ZrV in Cmmm was studied in PBE (remark: not the ground state), where its magnetic moment equals 0.49 μB/atom.
Within PBEsol, Mo2P4TaW in P-6m2 is found to have a volume of 17.8 Å³/atom.
Within r2SCAN, cubic perovskite strontium titanium trioxide (-2.4% uniaxial strain along [110]) is found to have an electron effective mass of 0.59 m_e. As measured, SrTiO3 (Pm-3m) has an electron mass of 1.5 mₑ (a cyclotron mass, at a low temperature, by quantum oscillations, on electron-doped single crystals).
monoclinic ordered Mg$_{0.2}$Cd$_{0.6}$Zn$_{0.2}$Te in Cm, no. 8 (+1% biaxial strain in the (001) plane) was studied in SevenNet-l3i5 (machine-learned potential), where its energy relative to the unstrained cell equals 0.978 meV/atom and its mean in-plane stress, positive in tension equals 0.450 GPa.
Al4AsPSe3 in P-6m2 was studied in MACE-MPA-0 (machine-learned potential), where its lowest optical phonon at the zone centre (negative if imaginary) equals -59.86 cm⁻¹.
tetragonal Ni$_6$FeMn in P4/mmm, no. 123 was studied in LDA, where its formation energy equals -0.04 eV/atom.
monoclinic GeSi$_2$N$_4$ in Cc, no. 9 (-2.25% biaxial strain in the (001) plane) was studied in PBEsol, where its longest distance from Ge to its first shell of neighbours equals 1.827 Å and its strain normal to the (001) plane equals 1.389 %.
Within PBE+D3(BJ), TaMoS2Se2 in Pm is found to have a volume of 19.0 Å³/atom.
CdSnSi2O6 in C2/c (+2.4% biaxial strain in the (001) plane) was studied in HSE06@PBE, where its theoretical band gap equals 3.93 eV.
An ultrathin sheet of ordered SnS$_{0.75}$Se$_{0.25}$ was studied in LDA (remark: doubtful), where its electron affinity equals 3.67 eV.
HfCo3P2 in P6/mmm was studied in PET-OMat-S (machine-learned potential), where its formation energy equals -0.67 eV/atom.
Within PET-OMat-S (machine-learned potential), hexagonal SnTiRu in P6$_3$/mmc, no. 194 is found to have a volume of 16.9 Å³/atom.
rhombohedral GaBO$_3$ (gallium orthoborate) in R$\bar{3}$c, no. 167 (on the lattice of AlBO3) was studied in PBE (remark: doubtful), where its hole mass (harmonic mean over directions) equals 1.429 m_e.
Within PET-OMat-S (machine-learned potential), α-quartz silicon(IV) oxide is found to have a volume of 13.3 Å³/atom. In experiments on it, the volume is 12.57 Å³/atom (diffraction).
Within PBE+D3(BJ), rock-salt sodium hydride (-1.2% uniaxial strain along [001]) is found to have an energy relative to the unstrained cell of 0.322 meV/atom and a uniaxial stress, positive in tension of -0.621 GPa.
Within MACE-MPA-0 (machine-learned potential), orthorhombic NiIrRuSi$_6$ in Imm2, no. 44 is found to have a volume of 14.8 Å³/atom.
Within vdW-DF-cx, monoclinic Ta$_2$YLaO$_8$ in P2, no. 3 (+1.5% shear strain between [010] and [100]) is found to have an electron effective mass of 1.76 m_e.
Within LDA, VWSSe3 in P3m1 is found to have a magnetic moment of 0.11 μB/atom.
Within PBEsol, monoclinic ordered CoNiSi$_{0.75}$Ge$_{0.25}$ in Pm, no. 6 is found to have a density of states within about 0.4 eV of the Fermi level of 0.781 states/eV per atom.
Within PET-MAD-S 1.6 (machine-learned potential), TiWO5 in Amm2 (+2.25% shear strain between [100] and [010]) is found to have an energy relative to the unstrained cell of 1.344 meV/atom and a shear stress of 1.490 GPa.
rhombohedral ordered In$_{0.5}$Al$_{0.5}$N in R3m, no. 160 was studied in revTPSS, where its hole mass (harmonic mean over directions) equals 0.234 m_e.
Within PBEsol, pyrochlore Sc2Si2O7 in Fd-3m (at 6 GPa) is found to have a volume of 8.9 Å³/atom. In the lab, Sc2Si2O7 (C2/m) at ambient pressure shows a volume of 11.47 Å³/atom (diffraction).
Within SCAN, cubic ordered Al$_{0.75}$In$_{0.25}$P in Pm$\bar{3}$m, no. 221 is found to have a theoretical band gap of 0.00 eV.
InGaAlN3 in Cmc21 (at 5 GPa) was studied in PBEsol (remark: doubtful), where its hole mass (harmonic mean over directions) equals 0.554 m_e.